Calculated properties

r2SCAN predicts that Tl3BS3 (P21/m) has a volume of 26.0 Å^3/atom. Experiment gives it a volume of 24.98 Å³/atom (diffraction).